DFT results

| crystal | space group | system | experimental value | functional | result |
|---|---|---|---|---|---|
| Cd1 Mg1 O4 Zn2 | Amm2, No. 38 | +2% uniaxial strain along [100] | - | DFT (PBEsol) | calculated bandgap 0.69 eV |
| O6 Pb1 Ru2 Sr1 | I-42m, No. 121 | +1% biaxial strain in the (110) plane | - | DFT (PBE) | DOS near EF (about ±0.2 eV) 0.492 states/eV per atom; spin polarization ratio near the Fermi energy -27.98 %; maximum local spin moment 1.162 μB |
| Co1 Fe7 Ni6 | P4/mmm, No. 123 | +2.4% uniaxial strain along [001] | - | MEAM (force field) | mean atomic volume 11.6 A^3/atom |
| Heusler TmAu2In | - | - | - | DFT (PBE) | DOS near EF (about ±0.2 eV) 3.402 states/eV per atom; mean Fermi speed 1.205 10⁵ m/s; spin polarization ratio near the Fermi energy -86.88 %; maximum local spin moment 1.334 μB |
| FePtPd2 | Fm-3m | - | - | DFT (PBEsol) | mean atomic volume 14.4 A^3/atom |
| HfNbFe4 | F-43m | - | - | DFT (PBE) | DOS near EF (about ±0.2 eV) 1.121 states/eV per atom; spin polarization ratio near the Fermi energy -29.53 %; maximum local spin moment 1.708 μB |
| Cd1 Ga2 O4 | I-4, No. 82 | at 4 GPa | Cd1 Ga2 O4 (Fd-3m) at ambient pressure: band gap 3.5 eV (powder, diffuse reflectance) | PBE0@PBE | calculated bandgap 4.18 eV |
| InSe | - | sheet, +2.4% biaxial strain in its plane | - | DFT (PBE) | strain energy per atom 6.741 meV atom⁻¹; average in-plane stress (tensile positive) 1.396 N/m |
| pyrochlore In2Ge2O7 | - | -1% biaxial strain in the (001) plane | unstrained In2Ge2O7 (C2/m): volume 12.54 Å³/atom (diffraction) | PET-OMat-S (machine-learned potential) | mean atomic volume 10.8 A^3/atom |
| Na2MnCl4 | Pbam | - | - | WC | maximum local spin moment 4.351 μB |
| Mg1 O3 Zn2 | Imm2, No. 44 | - | - | DFT-LDA | ε(0) 7.7 |
| I1 In1 | Cmcm, No. 63 | - | - | GW (G0W0@PBE) | calculated direct band gap 1.847 eV |
| La2YLuO6 | Pm | - | - | DFT (PBE) | mean distance between the lutetium site and the 5 closest atoms 2.260 Å |
| hexagonal CdSe | - | - | Debye temperature 181 K | DFT (PBEsol) | Debye characteristic temperature from elastic data 180.7 K |
| SnPbTe2 | - | sheet | - | DFT (PBEsol) | mean nearest-neighbor separation 2.933 Å; separation of the outermost nuclei along the surface normal 3.209 Å; lattice parameter a 4.509 Å; mean distance between the lead site and the 3 closest atoms 3.118 Å |
| Cd1 Mg2 Pb1 | Pmm2, No. 25 | -3% biaxial strain in the (100) plane, other dimensions held | - | DFT (PBE) | mean nearest-neighbor separation 3.070 Å; distance from cadmium to the closest atom in its first coordination shell 3.040 Å; longest Cd–neighbour distance in the first coordination sphere 3.373 Å |
| Al1 Co1 O3 | Pm-3m, No. 221 | - | - | revPBE | calculated bandgap 0.00 eV |
| Cu1 K1 S3 Zr1 | Cmcm, No. 63 | - | a = 3.73, b = 13.915, c = 9.754 Å (single crystal, 113 K, single-crystal X-ray diffraction, on the paper's own axes) | DFT (PBE) | lattice parameter a 3.765 Å; b-axis lattice constant 14.35 Å; lattice parameter c 9.825 Å; crystal density 3.630 g/cm^3; mean nearest-neighbor separation 2.504 Å; distance from sulfur to the closest atom in its first coordination shell 2.292 Å |
| stannite Cu2MnSnS4 | I-42m | +2.25% biaxial strain in the (001) plane, other dimensions held | - | PET-OMat-S (machine-learned potential) | strain energy per atom 9.023 meV atom⁻¹; mean in-plane normal stress in the tension-positive convention 2.961 GPa |
| Mo1 N2 V1 | P-3m1, No. 164 | - | - | r2SCAN meta-GGA | E_form -0.91 eV atom⁻¹ |
| Br12 Pt1 Rb4 Ti1 | P-3m1, No. 164 | -0.8% biaxial strain in the (0001) plane | - | DFT (PBEsol) | mean atomic volume 31.6 A^3/atom |
| 1T-PtTe2 | - | - | PtTe2 (1T monolayer, P-3m1): band gap 0.51 eV (monolayer, film, scanning tunneling spectroscopy) | DFT-LDA | calculated bandgap 0.00 eV |
| Co3 Ni5 Sn4 V4 | P-43m, No. 215 | - | - | DFT (PBE) | spin polarization ratio near the Fermi energy 1.93 %; maximum local spin moment 0.054 μB |
| Au2Pd2SnSb | Pmm2 | - | - | DFT (PBE) | E_form 0.02 eV atom⁻¹ |
| O1 Zn1 | F-43m, No. 216 | +1.5% uniaxial strain along [111] | unstrained O1 Zn1 (P63mc): volume 11.80 Å³/atom (diffraction) | RPBE | mean atomic volume 12.7 A^3/atom |
| K3W2OBr10 | I4/mmm | - | - | DFT (PBE) | E_form -1.23 eV atom⁻¹ |
| L12 Pd3Fe | Pm-3m, No. 221 | - | - | DFT (PBE) | mean atomic volume 14.7 A^3/atom |
| Mg1 S8 Y4 Zn1 | F-43m, No. 216 | +0.75% uniaxial strain along [111] | - | DFT (PBEsol) | mean atomic volume 23.5 A^3/atom |
| Ga4 S2 Se1 Te1 | Fmm2, No. 42 | -0.5% uniaxial strain along [001] | - | PET-OMAD-S (machine-learned potential) | mean atomic volume 22.6 A^3/atom |
| Mn3 O1 Pt1 | P-4m2, No. 115 | on the lattice of Mn3PtN | - | r2SCAN meta-GGA | magnetic moment per atom 0.00 μ_B/atom |
| LiMg6GaO8 | P4/mmm | +1% uniaxial strain along [110] | - | DFT (PBE) | lattice parameter a 4.254 Å; lattice parameter c 8.461 Å; crystal density 3.802 g/cm^3; mean nearest-neighbor separation 2.040 Å; distance from oxygen to the closest atom in its first coordination shell 1.921 Å; longest O–neighbour distance in the first coordination sphere 2.309 Å |
| Ge1 Si1 W1 | P3_212, No. 153 | - | - | DFT (PBEsol) | B0 211 GPa |